First-principles data

r²SCAN run on orthorhombic AgCuS [Fddd, No. 70] finished: r2SCAN gap without the coupling = 0.39 eV [experimental value: AgCuS (room-temperature orthorhombic (beta), Cmc21): band gap 1.25 eV (powder, 300 K, diffuse reflectance)]
r²SCAN run on tetragonal Sc2Ti2O5S2 [I4/mmm, No. 139] finished: r2SCAN gap without the coupling = 0.85 eV
r²SCAN run on trigonal Rb3CaMg2Br9 [P-3m1, No. 164] finished: r2SCAN gap without the coupling = 4.45 eV
r²SCAN run on tetragonal Tl2CdZnF6 [P4/mmm, No. 123] finished: r2SCAN gap without the coupling = 4.24 eV